* rock-salt SnSb (Fm-3m), +1% uniaxial strain along [001]: r²SCAN volume 29.1 Å³/atom; vs lab value: unstrained SnSb (Fm-3m): volume = 28.79 Å³/atom (diffraction)
* ordered Hf₀.₂₅Zr₀.₂₅Ti₀.₅N (Cm), uniaxial strain ∥ [010]: -1.5%: PBEsol volume 10.5 Å³/atom
* ordered SrZr₀.₅Ti₀.₅O₃ (Pmm2): HSE06 calculated smallest direct gap 3.983 eV
* Co₇Fe₉ (Pm-3m), uniaxial strain ∥ [110]: -2.4%: MACE-MPA-0 (machine-learned potential) volume 11.6 Å³/atom
* beta-SnS (Cmcm), +1.6% uniaxial strain along [001]: rev-vdW-DF2 longest distance from S to its first shell of neighbours 2.919 Å, mean transverse strain -0.472 %
* CGeSi₂ (P-4m2), uniaxial strain ∥ [110]: -0.8%: PBE volume 15.3 Å³/atom
* ordered Sn₀.₂₅Ge₀.₅Si₀.₂₅O₂ (P-1), +2% biaxial strain in (001), no Poisson relaxation: PBEsol mean distance to the nearest neighbour 1.867 Å, shortest distance from O to its first shell of neighbours 1.808 Å, longest distance from O to its first shell of neighbours 2.096 Å
* LaNi₂Sn₂ (I4/mmm): r²SCAN energy of formation -0.55 eV/atom
* Br₂FNaSn (P4/mmm): PBEsol lowest optical phonon at the zone centre (negative if imaginary) -86.56 cm⁻¹
* LiFePO4 (Pnma), +0.5% biaxial strain in the (001) plane: PBEsol volume 10.3 Å³/atom; vs lab value: unstrained LiFePO4 (Pnma): volume = 10.39 Å³/atom (293 K, diffraction)
* ordered Si₀.₅Sn₀.₅ (P6₃mc), biaxial ε_∥ = -0.5%, (0001) plane: GFN1-xTB (tight binding) energy relative to the unstrained cell 0.462 meV/atom, mean in-plane stress, positive in tension -0.556 GPa
* TiO2 (P42/nmc): PBEsol lowest optical phonon at the zone centre (negative if imaginary) -99.05 cm⁻¹, mean electronic relative permittivity 7.982, long-wavelength refractive index (mean over directions) 2.825, birefringence (extraordinary less ordinary index) -0.445; vs lab value: TiO2 (anatase, I41/amd): refractive index = 2.554 (at 589 nm); TiO2 (rutile, P42/mnm): electronic permittivity = 7.3 (square of refractive index), size of the birefringence = 0.287 (mean value)
* S₈Sn₃Zr (R-3m): PET-OMat-S+D3(BJ) (machine-learned potential) elastic constant C44 19.79 GPa, Poisson's ratio (Hill average) 0.257, longitudinal speed of sound in a polycrystal 4.181 km/s, transverse speed of sound in a polycrystal 2.391 km/s, elastic Debye temperature 278.1 K
* As₆Re₄S₃ (R3m), uniaxial strain ∥ [11-20]: +1%: PBEsol (remark: doubtful) density of states within about 0.4 eV of the Fermi level 0.102 states/eV per atom
* TaW7 (P2/m), -2.25% uniaxial strain along [001]: EAM (force field) volume 15.9 Å³/atom
* NiPt₂Si₄Zr (Pm): PET-OMat-S (machine-learned potential) lowest optical phonon at the zone centre (negative if imaginary) 61.67 cm⁻¹
* 2H-CuInO2 (P63/mmc): r²SCAN+rVV10 volume 13.5 Å³/atom; vs lab value: CuInO2 (R-3m): volume = 13.60 Å³/atom (diffraction)
* MoO₉W₂ (Cmmm), uniaxial strain ∥ [010]: -2%: PBEsol volume 14.8 Å³/atom
* fcc copper: PBE+rVV10L calculated band gap 0.00 eV; vs lab value: band gap = 0 eV (a metal, no gap)
* NbP (Fm-3m): r²SCAN+rVV10 volume 16.1 Å³/atom
* AuCuSn2 (P-6m2): PBE lowest optical phonon at the zone centre (negative if imaginary) 44.32 cm⁻¹
* face-centered cubic nickel, spin-polarized, FM: PBEsol net moment 0.62 μB/atom; vs lab value: Ni (Fm-3m): saturation moment per atom = 0.616 μB
* ordered Ga₀.₇₅Al₀.₂₅P (Amm2), 6 GPa: PBEsol volume 19.0 Å³/atom
* Ca₂O₆SbTi (P4/mmm): PBE density of states within about 0.2 eV of the Fermi level 0.115 states/eV per atom